Q: What does DFT-PBE give for V$_{2}$ZrSnH$_{2}$ (Pmm2, orthorhombic)?
A: The volume per atom is 12.7 A^3/atom.

Task: estimate the DFT-PBE result for Zr$_{3}$TiO$_{8}$ (Amm2, orthorhombic) (-1.5% uniaxial strain parallel to [100]).
Answer: calculated band-gap energy 2.72 eV

Task: estimate the DFT (LDA) result for GeS (R3m, rhombohedral).
Answer: lowest optical phonon frequency at Γ (imaginary shown as negative) 105.5 cm⁻¹

Task: estimate the r2SCAN+D4 result for zincblende GaBi.
Answer: D(E) averaged from about 0.2 eV below to about 0.2 eV above E$_{F}$ 0.059 states/eV per atom, Hill-averaged shear modulus G$_{H}$ 23.35 GPa, Hill Young's modulus E$_{H}$ 59.53 GPa, second-order elastic constant C$_{11}$ 65.57 GPa, second-order elastic constant C$_{12}$ 33.22 GPa and second-order elastic constant C$_{44}$ 29.87 GPa

Task: estimate the DFT-PBEsol result for TiSe (P6$_{3}$/mmc, hexagonal).
Answer: volume per atom 16.5 A^3/atom
In experiments on it, the volume is 17.06 Å³/atom (diffraction).

Q: What does PET-OMat-S (machine-learned potential) give for InP (+2% (001) biaxial strain, out-of-plane dimension fixed)?
A: The strain energy per atom is 8.192 meV atom⁻¹ and the ⟨σ$_{∥}$⟩ (tension positive) is 2.364 GPa.

Task: estimate the DFT-r2SCAN result for GeSi$_{7}$C$_{8}$ (Pm, monoclinic).
Answer: calculated E$_{g}$ (direct) 2.412 eV

Q: What does DFT-PBE give for HfN (P63/mmc) (remark: doubtful)?
A: The avg. Fermi velocity v$_{F}$ is 4.991 10⁵ m/s.